Computed values

hexagonal Nb5P6 (space group P6_3/mcm, #193) by AM05 -> electronic DOS in a window of about ±0.4 eV centered on the Fermi energy 0.449 states/eV per atom
ScMnWO6 (space group C2/c) by DFT (r2SCAN) -> highest spin magnetic moment among all atomic sites 3.710 μB
MnSe (space group I-4m2) by MACE-MPA-0+D3(BJ) (machine-learned potential) (remark: doubtful) -> B_0 38 GPa
rutile-type IrO2, (001) in-plane biaxial strain of -2.25% by DFT (PBEsol) -> lattice strain perpendicular to the (001) planes 1.466 %
Zn3Sn5O8 (space group P4mm), on the lattice of Cd3Sn5O8 by PBE+D3(BJ) -> calculated electronic band gap 0.00 eV
orthorhombic Cu3Ni3P4Cl4 (space group Imm2, #44) by DFT (PBE) -> heat of formation -0.16 eV/atom
GeSb2S4, freestanding sheet by rev-vdW-DF2 (remark: doubtful) -> EA 6.33 eV
tetragonal FeNi2 (space group I4/mmm, #139) by DFT (PBEsol) -> net magnetization 1.24 Bohr magnetons per atom [expt.: FeNi2 (alloy, Fm-3m): saturation moment per atom = 1.444 μB (2 K, SQUID)]
orthorhombic Sn2SiGeO8 (space group Pmmn, #59) by DFT (PBEsol) -> heat of formation -1.95 eV/atom
tetragonal TeMoO6 (space group P4/mmm, #123) by DFT (PBE) -> atomic volume 13.7 Å3/atom
tetragonal NaMgAs (space group P4/nmm, #129), uniaxially strained by +1.5% along [001] by HSE06@PBE -> calculated electronic band gap 1.57 eV
trigonal Ti2SSe2Te (space group P3m1, #156), (0001) in-plane biaxial strain of -3% by rev-vdW-DF2 -> atomic volume 21.6 Å3/atom
CuPt-ordered GaP0.5As0.5 (space group R3m, #160), (11-20) in-plane biaxial strain of -0.75% by DFT (PBE) -> atomic volume 22.4 Å3/atom
orthorhombic HfSnO4 (space group Pmma, #51) by DFT (PBEsol) -> mean electronic dielectric constant ε_∞ 3.038, static refractive index n(0) averaged over directions 1.743, lowest zone-center optical phonon frequency (negative if imaginary) 14.82 1/cm
rhombohedral TiVSi (space group R3m, #160), at 12 GPa by DFT (r2SCAN) -> electronic DOS in a window of about ±0.4 eV centered on the Fermi energy 0.779 states/eV per atom
ZrTiV2N4 (space group P2/m) by MACE-MPA-0 (machine-learned potential) (remark: without LO-TO splitting) -> maximum zone-center phonon frequency (no LO-TO splitting) 557 1/cm
tetragonal TaMoC2 (space group P4/mmm, #123) by optB86b-vdW -> heat of formation -0.30 eV/atom
orthorhombic CdZn3STe3 (space group Pmm2, #25) by DFT (PBE) (remark: doubtful) -> hole effective mass (harmonic mean over directions) 0.480 m₀
GeSc2Se2Te2 (space group C2), C2 order by DFT (PBEsol) -> atomic volume 25.5 Å3/atom
orthorhombic B3Al3P5As (space group Pmm2, #25) by WC -> calculated min. direct gap 0.576 eV
MoRu2Al (space group Fm-3m) by PET-OMat-S (machine-learned potential) -> B_0 237 GPa
sphalerite-type CdTe, +1% biaxial (110) strain at constant perpendicular cell length by DFT (PBEsol) -> average nearest-neighbor distance 2.828 Å, shortest Cd–neighbor distance in the first coordination shell 2.828 Å, maximum first-shell bond length around cadmium 2.833 Å
rhombohedral Ag5NBr2 (space group R-3m, #166) by DFT (r2SCAN) -> heat of formation 0.22 eV/atom
rhombohedral ordered W0.75Mo0.25O3 (space group R-3, #148), (11-20) in-plane biaxial strain of -1% by DFT (PBE) -> unit cell dimension c 6.568 Å, calculated density 6.334 g/cm³, average nearest-neighbor distance 1.912 Å, shortest O–neighbor distance in the first coordination shell 1.908 Å, maximum first-shell bond length around oxygen 1.919 Å, lattice strain perpendicular to the (11-20) planes -0.112 %
HfTiGe2 (space group Pmma) by DFT (PBE) -> electronic DOS in a window of about ±0.2 eV centered on the Fermi energy 0.481 states/eV per atom
tetragonal KSnClI2 (space group P4/mmm, #123), at 4 GPa by LAK -> calculated electronic band gap 0.00 eV
α-cristobalite-like CO2 (space group P41212), +1.5% uniaxial strain along [001] by DFT (PBE) -> atomic volume 7.9 Å3/atom [expt.: unstrained CO2 (Pa-3): volume = 14.82 Å³/atom (150 K, diffraction)]
tetragonal SrAsNO2 (space group P4/mmm, #123) by MACE-MPA-0 (machine-learned potential) -> B_0 141 GPa
tetragonal LiBeAs (space group P4/nmm, #129), +2.25% biaxial (110) strain at constant perpendicular cell length by GW (G0W0@PBE) -> calculated min. direct gap 2.043 eV
ZrGeO4 (space group P-4m2) by LAK -> m_e* 0.31 m₀
cubic SrRuO3 (space group Pm-3m) by DFT (PBE) (remark: doubtful) -> highest spin magnetic moment among all atomic sites 0.913 μB [expt.: SrRuO3 (Pnma): ordered moment = 1.4 μB (for Ru, neutron powder diffraction)]
cubic ordered GaAs0.75P0.25 (space group P-43m, #215) by DFT (PBE) -> atomic volume 23.0 Å3/atom